Calculations on a freestanding sheet of Mn2 S1 Se2 (parallel-stacked bilayer, Se on top of Se) with HSE06 yield an average DOS within approximately ±0.2 eV of the Fermi level of 0.209 states/eV per atom, an electron spin polarization in an energy window around E$_F$ of 100 % and a maximum site-projected spin moment of 4.215 Bohr magnetons.
Calculations on F1 Mg1 P1 Sr1 in P4/nmm, no. 129 with HSE06 yield a photon energy at which the absorption coefficient reaches 10 μm⁻¹ of 3.942 eV, a R(589 nm) of 17.59 %, a n(589 nm) of 2.445, an extinction coefficient at 589 nm of 0.000, a n(193 nm) of 1.851 and an extinction coefficient at 193 nm of 2.282.
Calculations on ZrGe2 in Fddd with r2SCAN yield a V/N of 18.1 Å^3/atom. As measured, ZrGe2 (Cmcm) has a volume of 17.78 Å³/atom (diffraction).
Calculations on Al2 Au2 Hf1 Ni2 Zr1 in P3m1, no. 156 (3:3 superlattice) with r2SCAN yield a ρ of 10.61 g/cm^3, a nearest-neighbor distance averaged over all atoms of 2.550 Å, a unit cell dimension a of 4.247 Å, a unit cell dimension c of 25.09 Å, an average distance from Zr to the nearest atom of 2.542 Å and an average distance from Hf to the nearest atom of 2.511 Å.
Calculations on OsMnSn4 in I422 with PBEsol yield an average DOS within approximately ±0.4 eV of the Fermi level of 0.511 states/eV per atom, an electron spin polarization in an energy window around E$_F$ of -23.07 % and a maximum site-projected spin moment of 2.659 Bohr magnetons.
With PBEsol, we obtain for Bi1 Sc3 Se2 in Immm, no. 71 an average DOS within approximately ±0.4 eV of the Fermi level of 0.558 states/eV per atom.
Calculations on Al2 Bi1 P1 in R$\bar{3}$m, no. 166 with WC (remark: doubtful: it includes the strain energy of another functional's geometry) yield a ΔH$_f$ of -0.12 eV per atom.
Calculations on Hf2Ni8AgHg in Pmn21 (2 + 2 superlattice) with PBEsol yield a ΔH$_f$ of -0.38 eV per atom.
Calculations on Cu3 Ir2 Ru3 in P$\bar{3}$m1, no. 164 (2:2 superlattice) with r2SCAN yield a ρ of 13.79 g/cm^3, a nearest-neighbor distance averaged over all atoms of 2.588 Å, a unit cell dimension a of 5.362 Å, a unit cell dimension c of 8.493 Å, a mean interatomic distance between ruthenium and its 12 nearest neighbouring atoms of 2.652 Å and a mean interatomic distance between copper and its 12 nearest neighbouring atoms of 2.653 Å.
With HSE06, we obtain for Cl1 Eu1 F1 in P4/nmm, no. 129 a magnetization M of 2.33 μB per atom.
Calculations on YSeS in Pmmn (2 + 2 superlattice) with MACE-MPA-0 (machine-learned potential) yield a ΔH$_f$ of -1.63 eV per atom.
With r2SCAN, we obtain for Mg1 Sb1 Sr1 in I4/mmm, no. 139 a V/N of 29.7 Å^3/atom.
With r2SCAN, we obtain for Heusler TaCo$_2$Al a V/N of 13.0 Å^3/atom.
With SevenNet-l3i5 (machine-learned potential), we obtain for Ba6 Ge1 O2 Sn1 in P4/mmm, no. 123 (1:1 superlattice) a ΔH$_f$ of -1.36 eV per atom.
Calculations on As4 Hg1 Mg4 Zn1 in P3m1, no. 156 (1:1 superlattice) with HSE06 yield a photon energy at which the absorption coefficient reaches 10 μm⁻¹ of 2.030 eV, a R(589 nm) of 38.90 %, a n(589 nm) of 4.226, an extinction coefficient at 589 nm of 0.598, a n(193 nm) of 1.324 and an extinction coefficient at 193 nm of 2.617.
With HSE06+D3, we obtain for Ag1 Au1 O4 P2 in Pm, no. 6 (2:2 superlattice) a calculated bandgap of 0.96 eV.
Calculations on MnP-type ZrTe with AM05 yield an average DOS within approximately ±0.4 eV of the Fermi level of 0.508 states/eV per atom.
Calculations on L10 TaIr with PET-OMat-S (machine-learned potential) yield a V/N of 16.1 Å^3/atom. Experimentally, TaIr (Pmma) has a volume of 15.47 Å³/atom (diffraction).
With HSE06, we obtain for Ca1 Pb2 Te3 in Immm, no. 71 a calculated bandgap of 1.63 eV.
With MACE-MPA-0 (machine-learned potential), we obtain for Co1 Cr3 in Pm$\bar{3}$n, no. 223 a V/N of 11.6 Å^3/atom.
With HSE06, we obtain for fluorite-type SrF$_2$ a calculated bandgap of 8.96 eV.
With MACE-MPA-0 (machine-learned potential), we obtain for Cd2 Ni3 Pd3 in P$\bar{3}$m1, no. 164 (2:2 superlattice) a bulk elastic modulus of 115 GPa.
Calculations on HfZrTi2Te8 in P2/m (1 + 1 superlattice) with rev-vdW-DF2 (remark: doubtful: the k-mesh, or the interpolation on it, may be too coarse) yield an average DOS within approximately ±0.4 eV of the Fermi level of 0.454 states/eV per atom.
With r2SCAN, we obtain for Rb2Al2BiAsH2 in Pm (1 + 1 superlattice) (remark: doubtful) a harmonic mean of the directional hole effective masses of 0.258 m_0.